formula  symmetry  theory  result  lab value
O5 Si1 Zn3  R3m  r²SCAN  volume 13 Å^3/atom  -
ThHgAsP  P3m1  HSE06  calculated min. direct gap 1.54 eV; density 8.21 g/cm^3; energy relative to the most stable decomposition products 200 meV atom⁻¹  -
N1 O1 Sc2  R-3m  r²SCAN  r2SCAN resistivity of a square wire of width 8 nm at 300 K 23.1 μΩ cm  -
Se3 Y2  Cmcm  r²SCAN+D4  density 5.35 g/cm^3; energy relative to the most stable decomposition products 32 meV atom⁻¹  Se3 Y2 (Fddd): density 5.13 g/cm³
K1 N1 O5 Ti3  Cmcm  r²SCAN+rVV10  lowest optic-mode frequency ω_opt,min 51 cm^-1; maximum zone-center phonon frequency with LO-TO splitting 807 cm^-1; total hyperbolic bandwidth 503 cm^-1; lowest IR-active phonon frequency 51 cm^-1  -
Cu2 Ge1 Se4 Zn1  I-4  HSE06  calculated E_gap 1.1 eV  band gap 1.38 eV (powder, diffuse reflectance)
Ba1 In2 Ir1 Pb2  Pmma  r²SCAN  spectral width of the hyperbolic region 0.00 eV; chroma C* 3; L* 80; color coordinate a* -1; CIE 1976 colour parameter b* 3; lowest of the three principal plasma energies 2.17 eV  -
Nb1 S3 Se1  P1  r²SCAN+rVV10  volume 22 Å^3/atom  -
Tb1 Tl1  P4/mmm  PBEsol  average linear CTE at 300 K from full quasi-harmonic PBEsol calculations 18.5 ppm/°C; magnitude ratio of negative to positive mode contributions to the CTE at 300 K (PBEsol) 0.0 %; PBEsol thermal expansion mismatch with 21 × 10⁻⁶/K (average linear coefficient at 300 K) 4.3 ppm/°C  -
Ac2RuZn  Fm-3m  r²SCAN  formation enthalpy -0.1 eV per atom  -
Sb1 Te1 Y1  P4/nmm  PBEsol  room-temperature resistivity 26 μΩ cm  -
F8 Sn3 Sr1  P4mm  HSE06  calculated E_gap 3.9 eV  -
Ca2 Hg2 Te1  R-3m  r²SCAN  volume 29 Å^3/atom  -
Mg2 O4 Sn1  R3m  r²SCAN, averaged at 300 K  direction-averaged hole mass 3.51 m₀  -
Hf1 Se3 Zn1  Cmc2_1  HSE06+D3  volume 23 Å^3/atom  -
As1 F3 O3 Y2  P-1  r²SCAN  ε∞ 2.92  -